Calculated properties

DFT-r2SCAN gives the potassium palladium oxide K<sub>2</sub>PdO<sub>3</sub> (No. 12) a formation energy per atom of -1.03 eV atom⁻¹.
DFT-HSE06 gives MgZr<sub>3</sub>Ti<sub>2</sub> intermetallic (No. 123) a calculated electronic band gap of 0.00 eV.
DD-PBE0 gives Rb<sub>2</sub>SeBr<sub>4</sub> (No. 139) a calculated electronic band gap of 4.30 eV.
DFT-HSE06 predicts that the silver arsenide Ag<sub>3</sub>As<sub>11</sub> (No. 8) (biaxial ε<sub>∥</sub> = -2%, (001) plane) (remark: without LO-TO splitting) has an ω<sub>max</sub>(Γ) of 286 cm-1.
DFT-HSE06 predicts that InAl<sub>2</sub>GaBAs<sub>5</sub> (No. 8) (+3% (001) biaxial strain, out-of-plane dimension fixed) has a calculated lowest direct band-gap energy E<sub>dir</sub> of 1.196 eV, an E<sub>strain</sub> of 20.56 meV atom⁻¹ and a ⟨σ<sub>∥</sub>⟩ (tension positive) of 4.730 GPa.
optB88-vdW predicts that Cu<sub>2</sub>Zn<sub>3</sub> intermetallic (No. 164) has a DOS within ~0.2 eV of E<sub>F</sub> of 0.341 states/eV per atom.
PET-OMat-S (machine-learned potential) predicts that the zirconium platinum gallium phosphide Zr<sub>2</sub>Pt<sub>2</sub>GaP (No. 122) has a bulk modulus B of 140 GPa.
DFT-r2SCAN gives the palladium copper germanide Pd<sub>3</sub>Cu<sub>2</sub>Ge (No. 65) a volume of 13.7 Å3/atom.
rigid-ion Morse (force field) predicts that the manganese nickel oxide MnNiO<sub>2</sub> (No. 65) (remark: doubtful) has a lowest optical-branch frequency at the BZ center (negative for an imaginary mode) of 129.8 cm-1.
PET-OMat-S (machine-learned potential) predicts that B2 NiMn (Pm-3m) (-0.8% uniaxial strain along [110]) has an E<sub>strain</sub> of 0.295 meV atom⁻¹ and a uniaxial stress σ (positive in tension) of -0.887 GPa.
DFT-HSE06 predicts that SrAl2O4 (Pnma) (at 5 GPa) has a calculated electronic band gap of 6.30 eV. Experiment gives SrAl2O4 (P21) at ambient pressure a band gap of 6.5 eV.
DFT-r2SCAN predicts that the lithium silver tantalum selenide LiAgTa<sub>2</sub>Se<sub>6</sub> (No. 146) (remark: doubtful: two programs disagree under PBEsol) has a static dielectric constant of 32.6.
r2SCAN+rVV10 predicts that the lead cadmium selenide PbCdSe<sub>2</sub> (No. 160) (fixed PbHgSe<sub>2</sub> cell) (remark: without LO-TO splitting) has an ω<sub>max</sub>(Γ) of 175 cm-1.
PET-MAD-S 1.6+D3(BJ) (machine-learned potential) predicts that the strontium ruthenium oxide SrRu<sub>2</sub>O<sub>6</sub> (No. 162) (-4.5% (0001) biaxial strain, out-of-plane dimension fixed) has an E<sub>strain</sub> of 60.30 meV atom⁻¹ and a ⟨σ<sub>∥</sub>⟩ (tension positive) of -16.99 GPa.
GW (G0W0@r2SCAN) gives Rb4KH5 (R-3m) a calculated lowest direct band-gap energy E<sub>dir</sub> of 5.466 eV.
MS-PBEl predicts that CaWO3 (R-3c) has a DOS within ~0.2 eV of E<sub>F</sub> of 0.427 states/eV per atom.
WC predicts that wolframite-type MgMoO4 (P2/c) (-3.6% biaxial strain in the (001) plane, other dimensions held) has a calculated lowest direct band-gap energy E<sub>dir</sub> of 2.604 eV. In the lab, MgMoO4 (C2/m) shows an optical gap of 4.97 eV (the energy at which the edge's Urbach tails converge, from 100 to 500 K, by optical absorption, on a single crystal).
DFT-HSE06 gives Zn3CdIn2P2N8 (P1) a calculated lowest direct band-gap energy E<sub>dir</sub> of 2.391 eV.
rVV10 gives Y<sub>2</sub>O<sub>2</sub>BrI (No. 99) a calculated lowest direct band-gap energy E<sub>dir</sub> of 3.446 eV.
MACE-MPA-0 (machine-learned potential) gives In<sub>4</sub>Sb<sub>3</sub>Bi (No. 215) (biaxial ε<sub>∥</sub> = +4.5%, (001) plane) a lowest optical-branch frequency at the BZ center (negative for an imaginary mode) of 38.06 cm-1.
DFT-r2SCAN gives the calcium mercury cadmium sulfide CaHg<sub>2</sub>Cd<sub>2</sub>S<sub>5</sub> (No. 44) (remark: without LO-TO splitting) an ω<sub>max</sub>(Γ) of 323 cm-1.
DFT-r2SCAN predicts that TaMo2Pt (Ama2) has a formation energy per atom of -0.26 eV atom⁻¹.
SevenNet-l3i5 (machine-learned potential) gives Hf2Zr3NbN6 (P-62m) a formation energy per atom of -1.61 eV atom⁻¹.
DFT-PBEsol gives ordered Sc<sub>0.5</sub>In<sub>0.5</sub>N (No. 47) (remark: doubtful) a static dielectric constant of 44.5.
OFR2 predicts that CaAuAl intermetallic (No. 189) has a DOS within ~0.2 eV of E<sub>F</sub> of 0.570 states/eV per atom.
r2SCAN+rVV10 predicts that ordered InP<sub>0.6</sub>As<sub>0.4</sub> (No. 5) (remark: doubtful: it includes the strain energy of another functional's geometry) has a formation energy per atom of -0.35 eV atom⁻¹.
GFN1-xTB (tight binding) gives Ge9C (R3m) a DOS within ~0.2 eV of E<sub>F</sub> of 0.129 states/eV per atom.
DFT-r2SCAN predicts that Ta<sub>3</sub>Mg intermetallic (No. 123) (fixed Ta<sub>3</sub>In cell) has a DOS within ~0.2 eV of E<sub>F</sub> of 0.767 states/eV per atom and an average Fermi velocity of 3.838 10⁵ m/s.
PET-OMat-S (machine-learned potential) gives Mn2AlGe (I4mm) (on the lattice of Mn2GaGe) a lowest optical-branch frequency at the BZ center (negative for an imaginary mode) of 105.1 cm-1.
PET-MAD-S 1.6 (machine-learned potential) predicts that AuLi<sub>4</sub> intermetallic (No. 139) has a lowest optical-branch frequency at the BZ center (negative for an imaginary mode) of 126.6 cm-1.
WC predicts that La<sub>2</sub>ScRhZn<sub>2</sub> intermetallic (No. 139) (remark: doubtful: it includes the strain energy of another functional's geometry) has a formation energy per atom of -0.34 eV atom⁻¹.
GFN1-xTB (tight binding) gives MoSSe (Pnma) (remark: doubtful: it relaxed to a cell whose proportions differ from the given one's by over 8%) a DOS within ~0.4 eV of E<sub>F</sub> of 0.524 states/eV per atom.